DFT results

formula & space group & case & theory & V/N [Å³/atom] & observed \\
\hline
SiSn & R3m & - & SevenNet-0 (machine-learned potential) & 27.7 & - \\
YLaO3 & C2/m & -3% biaxial strain parallel to (001) & GGA-PBEsol & 14.0 & - \\
Ni3Mn & P4/mmm & - & GGA-PBE & 11.2 & Ni3Mn (Pm-3m): volume 11.60 Å³/atom (diffraction) \\
V3Al2N & P4132 & +2% biaxial strain in the (001) plane & GGA-PBEsol & 12.1 & - \\
Ni6VNb & C2/m & - & GGA-PBEsol & 11.3 & - \\
rock-salt CdTe & Fm-3m & - & GGA-PBE & 29.0 & CdTe (F-43m): volume 34.01 Å³/atom (diffraction) \\
SnSi9 & I-4m2 & - & GGA-PBEsol & 21.3 & - \\
Al3Ir & Pmm2 & - & r2SCAN+rVV10 & 14.3 & - \\
TiZrHf2S8 & I-42m & - & GGA-PBE & 20.4 & - \\
Mg2STe & P3m1 & +1% biaxial strain parallel to (11-20) & MACE-MPA-0+D3(BJ) (machine-learned potential) & 27.8 & - \\
SnAu2Ag & Pmm2 & uniaxially strained by +1.2% along [010] & PET-OMat-S (machine-learned potential) & 19.6 & - \\
Cu2SnS3 & Cc & - & GGA-PBEsol & 19.6 & volume 20.11 Å³/atom (diffraction) \\
CuAu-ordered Ga2PAs & - & - & DFT-LDA & 20.8 & - \\
AlBN2 & Pmm2 & - & rev-vdW-DF2 & 11.7 & - \\
beta-FeB & Pnma & +2% biaxial strain in the (001) plane & MACE-MPA-0 (machine-learned potential) & 8.0 & unstrained FeB (Pnma): volume 8.23 Å³/atom (300 K, diffraction) \\
W3NbS8 & P-6m2 & - & PBE+D3(BJ) & 17.7 & - \\